formula & symmetry & case & theory & remark & result & experiment \\
\hline
tetragonal WSi2 & I4/mmm & - & PBEsol & - & lattice constant a 3.202 Å; lattice constant c 7.814 Å; density 9.953 g/cm³; mean distance to the nearest neighbour 2.594 Å & a = 3.2, c = 7.81 Å (C11b), density 9.8 g/cm³ \\
Hf2Ti3N5 & R-3m, #166 & +2% biaxial strain in the (0001) plane, other dimensions held & PBE & - & mean distance to the nearest neighbour 2.208 Å; shortest distance from N to its first shell of neighbours 2.160 Å; longest distance from N to its first shell of neighbours 2.245 Å & - \\
ilmenite-type ZnSiO3 & - & - & PET-MAD-S 1.6 (machine-learned potential) & - & elastic constant C44 35.90 GPa & - \\
PdAu & Imm2, #44 & - & r2SCAN & doubtful: the average over energy may be far from the value at the Fermi level itself, and can even change the other way & density of states within about 0.4 eV of the Fermi level 0.658 states/eV per atom & - \\
MnFeP & P4/nmm & - & PET-OMat-S (machine-learned potential) & - & bulk modulus 157 GPa & - \\
GaAl2N3 & Cm, #8 & Cm order with 50% unlike pairs & PET-MAD-S 1.6 (machine-learned potential) & - & volume 10.7 Å³ per atom & - \\
AuInF4 & Cmmm, #65 & - & r2SCAN+D3(BJ) & - & mean electron mass 0.55 electron masses & - \\
Ge3Si3N8 & P-6, #174 & -0.8% biaxial strain in the (0001) plane & PBEsol & - & mean electron mass 0.37 electron masses & - \\
cubic KNbO3 & - & - & PBEsol & - & lattice constant a 3.984 Å; density 4.728 g/cm³; mean distance to the nearest neighbour 2.157 Å; shortest distance from K to its first shell of neighbours 2.817 Å; longest distance from K to its first shell of neighbours 2.817 Å & a = 4.007 Å (cubic perovskite), density 4.634 g/cm³ (cubic perovskite, calculated from crystal structure) \\
PtNi2GaAl2 & Cmmm, #65 & - & PET-OMat-S (machine-learned potential) & without LO-TO splitting & top optical phonon 344 cm⁻¹ & - \\
SnCdSeTe & R3m, #160 & - & rVV10 & - & density 6.307 g/cm³; mean distance to the nearest neighbour 3.005 Å; lattice constant a 4.352 Å; lattice constant c 21.07 Å; mean distance from the Cd site to its 6 nearest neighbours 3.008 Å & - \\
TiSe2 & - & isolated sheet, +2% biaxial strain in its plane & PBEsol & - & work function 5.41 eV & - \\
SbTaCl8 & P2, #3 & - & PBE+D3(BJ) & - & density 3.401 g/cm³; mean distance to the nearest neighbour 2.368 Å; lattice constant a 6.227 Å; lattice constant b 7.436 Å; lattice constant c 6.564 Å; β of the conventional cell 109.6 ° & - \\
Ba2SnPbO6 & Fm-3m, #225 & -1% biaxial strain in the (001) plane & PET-MAD-S 1.6+D3(BJ) (machine-learned potential) & - & energy relative to the unstrained cell 2.941 meV/atom; mean in-plane stress, positive in tension -3.209 GPa & - \\
KMgAs & P4/nmm, #129 & -1.5% biaxial strain in the (100) plane & PET-OMAD-S (machine-learned potential) & - & volume 25.7 Å³ per atom & - \\
2H-SiC & - & started as wurtzite & r2SCAN & - & volume 10.3 Å³ per atom & volume 10.34 Å³/atom (diffraction) \\